Simulation summary

Q: What does DFT-r2SCAN give for MgGe2O5 [Pmma] (temperature: 300)?
A: The c-axis phonon thermal conductivity κph at T = 300 K (Boltzmann transport equation, r²SCAN meta-GGA) is 7.33 W/m-K.

Task: estimate the DFT-r2SCAN result for CdInPS [Pmn2_1].
Answer: atomic volume 26 Å^3/atom

Q: What does r2SCAN+rVV10 give for ZnSb2 [P2_1/c] (temperature: 300)?
A: The r2SCAN Boltzmann-transport lattice thermal conductivity κl along the best-conducting direction at 300 K is 8.73 W/m-K, the mean κ_lat at 300 K with no phonon–isotope scattering (r2SCAN phonon BTE) is 6.70 W/m-K, the four-phonon scattering rate of heat-carrying phonons normalized to their total rate at 300 K (Boltzmann equation, r2SCAN functional) is 12.1 %, the phonon mean free path at 50% cumulative lattice thermal conductivity at 300 K (BTE, r2SCAN) is 140.4 nm, the lattice thermal conductivity along the a axis at 300 K from the Boltzmann transport equation with r2SCAN is 5.73 W/m-K and the lattice thermal conductivity along the b axis at 300 K (BTE, r2SCAN) is 5.64 W/m-K.

Task: estimate the DD-r2SCANH result for Be4B6O12S [P63mc].
Answer: Eg^dir − Eg (DD-r2SCANH) 0.44 eV

Q: What does DFT-r2SCAN give for Ta6O [Fddd]?
A: The atomic volume is 16 Å^3/atom.

Task: estimate the r2SCAN, from the optical spectrum result for Hf4CN3 [Pm-3m].
Answer: free-carrier plasma energy 7.52 eV

Q: What does DFT-r2SCAN give for SrZn2F6 [P-31m]?
A: The modulus of rigidity is 26 GPa and the Young's modulus of elasticity is 71 GPa.

Q: What does DFT-r2SCAN give for the RbSbTeO6(112) surface [Imma] (remark: may be polar)?
A: The specific surface energy is 1.2 J m-2.

Task: estimate the DFT-r2SCAN result for W12O32N [Amm2] (wavelength: 555, thickness: 200).
Answer: polarization contrast in reflectance at 555 nm 11 points

Task: estimate the DFT-r2SCAN result for ZnCo3Te4 [P-43m].
Answer: D_calc 5.79 g/cm3, energy relative to competing phases 109 meV atom⁻¹ and atomisation energy per atom 3.22 eV per atom

Q: What does DFT-r2SCAN give for the KAg2SbS4(301) surface [I-42m]?
A: The specific surface energy is 0.2 J m-2.

Task: estimate the DFT-HSE06 result for Mg8Cd2SeS9 [P3m1].
Answer: calculated direct gap Eg^dir 2.46 eV

Task: estimate the vdW-DF-cx result for TlNbI3Br2Cl [P1].
Answer: formation energy from the elements -0.7 eV per atom

Task: estimate the DFT-r2SCAN result for CsIn2SbAs [I4mm].
Answer: atomic volume 36 Å^3/atom

Task: estimate the DFT-r2SCAN result for Mg4Ta3W2Au5 [P4/mmm].
Answer: net spin moment 0.0 μ_B/atom

Q: What does DFT-r2SCAN give for SrAgTeF [P4/nmm]?
A: The modulus of rigidity is 23 GPa and the Young's modulus of elasticity is 60 GPa.

Task: estimate the DFT-r2SCAN result for W4NiOs5 [Amm2].
Answer: calculated band-gap energy 0.0 eV

Q: What does DFT-r2SCAN give for Ho5CuBi3 [P6_3/mcm]?
A: The modulus of rigidity is 29 GPa and the Young's modulus of elasticity is 76 GPa.

Q: What does DFT-r2SCAN give for B2S3 [Imm2]?
A: The calculated direct gap Eg^dir is 1.17 eV.

Q: What does DFT-r2SCAN give for Nd2BeBO2 [Immm]?
A: The D_calc is 6.24 g/cm3, the energy relative to competing phases is 378 meV atom⁻¹ and the density of states at the Fermi level is 0.24 per eV per atom.

Task: estimate the PBEsol, with the gap widened to HSE06's result for FeOCl-type ZrNI (carriers: electrons).
Answer: ε∞ (scissor-corrected to the HSE06 gap) 5.8 and static dielectric constant ε0 with a scissor correction to the HSE06 gap 16.1

Task: estimate the DFT-PBEsol result for YRuSi3 [I4mm].
Answer: logarithmically averaged phonon energy ħω_log 20.9 meV, clean-limit London penetration depth 56 nm, clean-limit coherence length 248 nm, Fermi-surface variation of the superconducting energy gap Δ 53 % and λ × mean-squared phonon energy 352 meV²

Task: estimate the DFT-r2SCAN result for La8LuSc5Al2O24 [P-1].
Answer: static k value 33

Q: What does r2SCAN+DMFT at 600 K with a fixed double counting, paramagnetic, with an assumed rate for phonons give for Mn5Fe2H12 [R3] (double counting: fixed, bands: r2scan, kelvin: 600)?
A: The dc resistivity ρ at T = 600 K (DMFT) is 648 μΩ-cm and the paramagnetic-state thermoelectric power at 600 K from dynamical mean-field theory is -78 uV/K.

Q: What does r2SCAN+rVV10 give for Cd3Te2S [P3m1]?
A: The lattice thermal conductivity along the a axis at 300 K from the Boltzmann transport equation with r2SCAN is 3.25 W/m-K, the lattice thermal conductivity along the b axis at 300 K (BTE, r2SCAN) is 3.25 W/m-K, the c-axis phonon thermal conductivity κph at T = 300 K (Boltzmann transport equation, r²SCAN meta-GGA) is 2.89 W/m-K, the phonon mean free path at 50% cumulative lattice thermal conductivity at 300 K (BTE, r2SCAN) is 77.1 nm, the mean κ_lat at 300 K with no phonon–isotope scattering (r2SCAN phonon BTE) is 3.16 W/m-K and the four-phonon scattering rate of heat-carrying phonons normalized to their total rate at 300 K (Boltzmann equation, r2SCAN functional) is 32.3 %.

Q: What does r2SCAN+rVV10 give for the (101) surface of CsMoOBr3F2 [P-1]?
A: The specific surface energy is 0.2 J m-2.

Task: estimate the Boltzmann equation in PET-MAD, on a structure that the potential relaxed and DFT didn't result for Cs2RbInAs2 [Ibam] (temperature: 300).
Answer: isotropic average of the lattice thermal conductivity κl at 300 K from MLP-based BTE calculations 0.65 W/m-K, largest principal value of the lattice thermal conductivity tensor at 300 K (machine learning interatomic potential, phonon BTE) 0.84 W/m-K, lowest principal lattice thermal conductivity (LTC) at 300 K from a phonon BTE calculation with a machine learning potential (MLP) 0.45 W/m-K, κL anisotropy (max/min) at 300 K from the phonon BTE with an ML potential 1.87, directionally averaged lattice thermal conductivity κL of the isotopically pure crystal at 300 K from the phonon BTE with an ML potential 0.65 W/m-K and mean frequency-normalised phonon linewidth at 300 K from MLIP-based Boltzmann transport 3.20 %

Q: What does DFT-r2SCAN give for Na2LiSi3 [C2/c]?
A: The atomic volume is 22 Å^3/atom.

Task: estimate the r2SCAN+rVV10 result for GeTe [R-3m].
Answer: atomic volume 28 Å^3/atom
In the lab, GeTe (Fm-3m) shows a volume of 27.27 Å³/atom (diffraction).

Task: estimate the DFT-HSE06 result for Ag2ZnPtO4 [P2/m].
Answer: calculated band-gap energy 1.4 eV

Task: estimate the r2SCAN+U result for the MgFe2PdO6(01-12) surface [R3].
Answer: specific surface energy 1.4 J m-2

Q: What does DFT-r2SCAN give for VSiO4 [Cmcm]?
A: The maximum atomic magnetic moment μ_max is 0.78 μB, the spontaneous magnetization is 0.00 T and the FM stabilisation energy against the most favourable competing order is -3 meV per magnetic atom.